Computed values

KVO₃ [Pbcm, orthorhombic] by HSE06 -> theoretical smallest direct gap 4.62 eV; vs measured: band gap 3.1 eV (powder, 295 K, diffuse reflectance)
KNaAl2Sb8 [Pmn21] by HSE06 -> theoretical smallest direct gap 0.69 eV
KMo₂O₄ [P1̄, triclinic] by HSE06 -> theoretical smallest direct gap 0.84 eV, ρ 5.13 g/cc, energy relative to the most stable decomposition products -19 meV per atom
RuPS [P2₁/c, monoclinic] by HSE06 -> theoretical smallest direct gap 2.35 eV, theoretical energy gap including spin-orbit interaction 2.13 eV
AgCrP₂S₆ [P3̄1c, trigonal] by HSE06 -> theoretical smallest direct gap 1.99 eV; vs measured: AgCrP2S6 (P2/c): optical gap 1.32 eV (300 K, absorption onset from transmission and reflection)
Si8C8H3 [P63] by HSE06 -> theoretical smallest direct gap 3.72 eV
SrTa₂Si₄O₁₄ [Pc, monoclinic] by HSE06 -> theoretical smallest direct gap 5.73 eV
Al₅C₃N [P6₃/mmc, hexagonal] by HSE06 -> theoretical smallest direct gap 3.08 eV, ρ 3.09 g/cc, energy relative to the most stable decomposition products 45 meV per atom; vs measured: Al5C3N (P63mc): density 3.039 g/cm³ (X-ray density, X-ray diffraction)
high quartz (SiO₂) by HSE06 -> theoretical smallest direct gap 7.70 eV; vs measured: SiO2 (P42/mnm): optical gap 8.75 eV (single crystal, 290 K, optical absorption threshold)
NaIn₂GaF₆ [Fm3̄m, cubic] by r²SCAN -> theoretical smallest direct gap 3.46 eV
Dy₂O₂Se [P3̄m1, trigonal] by HSE06 (remark: 4f levels left out) -> theoretical smallest direct gap 3.33 eV, theoretical energy gap including spin-orbit interaction 2.97 eV
Ca₂Ge [Fm3̄m, cubic] by HSE06 -> theoretical smallest direct gap 1.08 eV
InTe [P63/mmc] by HSE06+D3 -> theoretical smallest direct gap 1.08 eV, ρ 5.93 g/cc, energy relative to the most stable decomposition products -18 meV per atom; vs measured: InTe (P63/mmc): band gap 2.1 eV (film, 1 layer, scanning tunnelling spectroscopy); InTe (tetragonal, I4/mcm): density 6.29 g/cm³
NaMoO₂ [P1̄, triclinic] by HSE06 -> theoretical smallest direct gap 2.00 eV, ρ 5.98 g/cc, energy relative to the most stable decomposition products 37 meV per atom
KVWO6 [Cc] by HSEsol -> theoretical smallest direct gap 4.00 eV, ρ 4.67 g/cc, energy relative to the most stable decomposition products 10 meV per atom
BaYCu₁₁O₈ [P222₁, orthorhombic] by r2SCAN+U -> theoretical smallest direct gap 1.70 eV, theoretical energy gap including spin-orbit interaction 1.65 eV
CsGeCl3 [Cmc21] by HSE06 -> theoretical smallest direct gap 2.36 eV
beta-Ag₃VO₄ by r²SCAN -> theoretical smallest direct gap 1.07 eV
ThOs₄Sb₁₂ [Im3̄, cubic] by HSE06 -> theoretical smallest direct gap 1.10 eV
MgMnS₂ [P4̄m2, tetragonal] by HSE06 -> theoretical smallest direct gap 4.07 eV
Zn₃Ti₄Mo₃O₂₀ [P2/c, monoclinic] by r2SCANh -> theoretical smallest direct gap 3.62 eV, theoretical energy gap including spin-orbit interaction 3.62 eV, ρ 5.22 g/cc, energy relative to the most stable decomposition products 6 meV per atom
Al₅O₃(PO₄)₃ [C2, monoclinic] by HSE06 -> theoretical smallest direct gap 6.93 eV
Dy₃YO₆ [Ia3̄, cubic] by HSE06 (remark: 4f levels left out) -> theoretical smallest direct gap 5.59 eV, theoretical energy gap including spin-orbit interaction 5.54 eV
Mg₃WN₄ [Pmn2₁, orthorhombic] by HSE06 -> theoretical smallest direct gap 4.98 eV, theoretical energy gap including spin-orbit interaction 4.81 eV